Simulation summary

Task: estimate the RPBE result for ordered Pd2Ge0.5Si0.5 (P-6m2, no. 187).
Answer: density of states N(E) averaged over approximately EF ± 0.2 eV 0.504 states/eV per atom

Task: estimate the DFT (r2SCAN) result for inverse Heusler Mn2CoAl (F-43m).
Answer: largest local magnetic moment (spin contribution) 3.538 Bohr magnetons

Q: What does DFT-PBE give for AuNiSe2 (Amm2, no. 38)?
A: The density of states N(E) averaged over approximately EF ± 0.4 eV is 0.837 states/eV per atom.

Q: What does SevenNet-l3i5 (machine-learned potential) give for cubic PbZrO3 (Pm-3m)?
A: The volume is 14.9 Å^3/atom.
In the lab, PbZrO3 (Pbam) shows a volume of 14.25 Å³/atom (300 K, diffraction).